DFT results

hafnon (HfSiO4) (3 GPa) was studied in GGA-PBEsol, where its Hill shear modulus equals 111.4 GPa, its Young's modulus (Voigt–Reuss–Hill average) equals 290.2 GPa, its c11 equals 459.6 GPa, its c12 equals 80.00 GPa and its c13 equals 160.0 GPa. Experiment gives HfSiO4 (I41/amd) at ambient pressure a Young's modulus of 297 GPa (powder, nanoindentation).

Within r²SCAN, 2H-Ag is found to have an electronic density of states near the Fermi level (within about 0.2 eV) of 0.276 states/eV per atom, a mean carrier speed at the Fermi energy of 13.79 10⁵ m/s, an unscreened plasma energy averaged over polarisation directions of 9.231 eV, an intraband plasma energy for polarisation parallel to the basal plane of 9.229 eV, a c-axis unscreened plasma energy of 9.233 eV and an orientation-averaged ρλ product of 8.427 10⁻¹⁶ Ω m². Measurements on Ag (Fm-3m) find a plasma energy of 9.1 eV (Drude, interband term separate), a plasma energy of 9.2 eV (Drude fit with constant interband permittivity) and a plasma energy of 9.1 eV (300 K, infrared Drude fit).

Within GGA-PBEsol, B2 NiAl (2.5 GPa) is found to have a unit-cell parameter a of 2.849 angstrom, a D_calc of 6.153 g/cc, an average distance from each atom to its closest neighbor of 2.467 angstrom, a d_min(Al–first shell) of 2.467 angstrom, a distance from aluminum to the furthest atom in its first coordination sphere of 2.467 angstrom and a volume change of -1.434 %. In the lab, NiAl (B2 (CsCl type), Pm-3m) at ambient pressure shows a = 2.887 Å (stoichiometric). In the lab, NiAl (B2, Pm-3m) at ambient pressure shows a density of 5.98 g/cm³.

Within DFT-LDA, zincblende GaP in F-43m (biaxial ε∥ = +1.2%, (001) plane) is found to have a me* of 0.31 mₑ. When GaP (F-43m) is measured, the electron mass is 0.25 m_e (n-type, cyclotron mass, B along [100], pulsed-field cyclotron resonance).

CsK3F4 in Pm-3m was studied in PBE+D3(BJ) (remark: doubtful), where its hole effective mass (harmonic mean over directions) equals 1.429 mₑ.

KMgAs in P4/nmm was studied in GGA-PBEsol, where its volume equals 26 A^3/atom.

NiAs-type NiTe was studied in GGA-PBEsol, where its ab-plane ρ × λ equals 9.486 10⁻¹⁶ Ω m², its out-of-plane (c-axis) ρλ product equals 6.220 10⁻¹⁶ Ω m², its isotropic Poisson ratio (VRH) equals 0.349, its aggregate compressional wave velocity VP equals 4.440 km s⁻¹, its polycrystalline transverse sound velocity equals 2.141 km s⁻¹ and its Debye temperature (elastic) equals 275.0 K.

Within PET-OMat-S (machine-learned potential), MgAgAs-type ScAuSn is found to have a volume of 23 A^3/atom. As measured, it has a volume of 22.04 Å³/atom (diffraction).

Within PET-OMAD-S (machine-learned potential), CaPd2Ge2 in I4/mmm is found to have a volume of 18 A^3/atom.

Within rigid-ion Morse (force field), delafossite CuAlO2 in R-3m (-0.75% uniaxial strain along [11-20]) is found to have an E(ε) − E(0) of 0.439 meV atom⁻¹ and a uniaxial tensile stress (negative in compression) of -1.947 GPa.

Within HSE06@PBE, MgZnO2 in P-6m2 (biaxial ε∥ = +1%, (0001) plane) is found to have a calculated E_gap of 2.9 eV. Measurements on Mg0.5Zn0.5O (alloy) find a band gap of 4.5 eV (film, metastable solid solution).

Within GGA-PBEsol, YScAlN3 in P3m1 is found to have a formation energy per atom of -1.6 eV per atom.

HfTiC2 in P4/mmm was studied in PET-OMAD-S (machine-learned potential), where its volume equals 11 A^3/atom.

Within TPSS, zinc-blende AlP in F-43m (+3% biaxial strain in the (001) plane) is found to have a volume of 21 A^3/atom.

MgZn2Te3 in P3m1 was studied in PET-OMAD-S (machine-learned potential), where its incompressibility equals 43 GPa.

Within PET-MAD-S 1.6 (machine-learned potential), zinc-blende AlAs in F-43m (+1.5% uniaxial strain along [111]) is found to have an E(ε) − E(0) of 2.009 meV atom⁻¹ and a uniaxial tensile stress (negative in compression) of 1.863 GPa.

TeSe3 in R-3c was studied in HSE, where its calculated E_gap equals 0.0 eV.

KMgBi in P4/nmm was studied in DFT-LDA (remark: doubtful), where its hole effective mass (harmonic mean over directions) equals 0.160 mₑ.

Sn2ZnO3 in P-3m1 was studied in GGA-PBEsol, where its volume equals 14 A^3/atom.

Within PET-OMat-S (machine-learned potential), Al3P2As in I-4m2 is found to have a volume of 22 A^3/atom.

YP in Fm-3m was studied in r²SCAN, where its volume equals 23 A^3/atom. Experimentally, YP (Fm-3m) has a volume of 22.69 Å³/atom (diffraction).

rhombohedral Ni3S2 was studied in DFT-LDA, where its formation energy per atom equals -0.6 eV per atom. Measurements on it find a formation enthalpy of -203 kJ/mol (trigonal, 298 K).

Within GGA-PBEsol, defect chalcopyrite ZnGa2Se4 in I-4 is found to have a unit-cell parameter a of 5.505 angstrom, a c-axis lattice parameter of 10.87 angstrom and an average distance from Ga to its 4 nearest neighbors of 2.424 angstrom. Experiment gives ZnGa2Se4 (I-4) a = 5.496, c = 10.99 Å (defect chalcopyrite, 298 K, structure assignment uncertain).

GaAl2P3 in I-4m2 (uniaxial strain ε = -0.8% along [001]) was studied in GGA-PBEsol, where its mean ε_trans equals 0.268 %.